Q: What does r2SCAN+rVV10 shifted to the HSE06 gap give for Pb1 Se5 Sr4 (space group I4/m)?
A: The direct optical absorption onset E_onset at 1 μm⁻¹ is 2.76 eV, the calculated E_onset − E_g is 0.02 eV, the direct optical absorption onset E_onset at 10 μm⁻¹ is 2.76 eV, the α at 589 nm (direct transitions only) is 0.00 per μm and the η_max of an ideal 0.5 μm thick solar cell (direct transitions only) is 7.6 %.

Task: estimate the r2SCAN result for Ag1 Ga1 O1 S1 (space group P2₁/c).
Answer: EFG tensor eigenvalue V_zz for O -8.99 ×10²¹ V/m², EFG asymmetry (O) 0.27, magnitude of e²qQ/h at the O site 5.56 MHz, max. NQR freq. (O) 1.65 MHz, EFG tensor eigenvalue V_zz for S 8.78 ×10²¹ V/m² and EFG asymmetry (S) 0.68

Task: estimate the r2SCAN result for Ir1 Pd1 Rh1 Ta1 (space group Pmmm).
Answer: mean Bader basin volume V_Bader of Ta 12.1 Å3, mean Bader basin volume V_Bader of Rh 15.1 Å3, mean Bader basin volume V_Bader of Ir 17.4 Å3 and mean Bader basin volume V_Bader of Pd 14.7 Å3

Q: What does r2SCAN+rVV10 give for Al1 Bi2 K2 Na1 (space group Ibam)?
A: The energy separation ΔE to the next valence band is 0.00 eV.

Q: What does HSE06 give for Co1 Fe4 La2 O15 Sr3 (space group R-3m)?
A: The calculated electronic band gap is 0.00 eV.

Q: What does r2SCAN give for Al1 Pd12 Sc3 (space group P4/mmm)?
A: The R(450 nm) is 69 %, the R(550 nm) is 59 %, the R(633 nm) is 53 % and the R(650 nm) is 52 %.

Q: What does r2SCAN give for C15 TiFe₂?
A: The cell volume per atom is 13.3 A^3/atom.
Experimentally, TiFe2 (P63/mmc) has a volume of 13.00 Å³/atom (diffraction).

Q: What does r2SCAN give for Al1 Ir2 Zr1 (space group P4/mmm)?
A: The wavelength at the reflectance minimum is 660 nm and the minimum reflectance of the dip is 43 %.

Q: What does r2SCAN+U give for Sr6MnIn(BO3)6 (space group P-1)?
A: The elastic stiffness constant C24 is 13.5 GPa, the elastic stiffness constant C25 is 7.3 GPa, the elastic stiffness constant C26 is -1.1 GPa, the elastic stiffness constant C34 is 7.2 GPa, the elastic stiffness constant C35 is 18.1 GPa and the elastic stiffness constant C36 is 4.2 GPa.

Q: What does r2SCAN give for Ge2 La1 Mg1 Rh1 (space group I-4m2)?
A: The imaginary part of the interband dielectric function at 0.5 eV is 38, the imaginary part of the interband dielectric function at 0.75 eV is 39, the imaginary part of the interband dielectric function at 1 eV is 30, the imaginary part of the interband dielectric function at 1.25 eV is 20, the imaginary part of the interband dielectric function at 1.5 eV is 17 and the imaginary part of the interband dielectric function at 2 eV is 16.

Task: estimate the r2SCAN result for Co1 Ni5 S8 (space group F-43m).
Answer: elastic stiffness constant C11 153 GPa, elastic stiffness constant C12 61.8 GPa and elastic stiffness constant C44 52.0 GPa

Q: What does r2SCAN give for RaCaSn (space group Pnma)?
A: The ⟨q_Bader⟩(Ra) is 1.15 e, the ⟨q_Bader⟩(Ca) is 1.31 e and the ⟨q_Bader⟩(Sn) is -2.46 e.

Task: estimate the r2SCAN result for AmTaF7 (space group P21/m).
Answer: effective mass m_n* for electrons 2° away from [101] 6.8 m_e, effective mass m_n* for electrons 20° away from [10−1] 9.5 m_e and m_e* along b 20 m_e

Q: What does r2SCAN+U give for Cu1 Mn1 O6 Te1 (space group P4₂nm)?
A: The normalized volume derivative of the magnetic moment, (V/M)(dM/dV) is 0.85 and the inverse volume compressibility is 188 GPa.

Task: estimate the r2SCAN result for Ca2 Ge3 Pt4 Ta1 (space group P-4m2).
Answer: absorptive part ε_2 of the interband dielectric function averaged from 800 to 2500 nm 25

Q: What does r2SCAN+U+rVV10 give for Br9 Cd1 Cs3 Cu2 (space group P-3m1)?
A: The EFG tensor eigenvalue V_zz for Cu is -0.13 ×10²¹ V/m², the EFG asymmetry (Cu) is 0.00, the magnitude of e²qQ/h at the Cu site is 0.684 MHz, the max. NQR freq. (Cu) is 0.342 MHz, the EFG tensor eigenvalue V_zz for Cd is -0.65 ×10²¹ V/m² and the EFG asymmetry (Cd) is 0.00.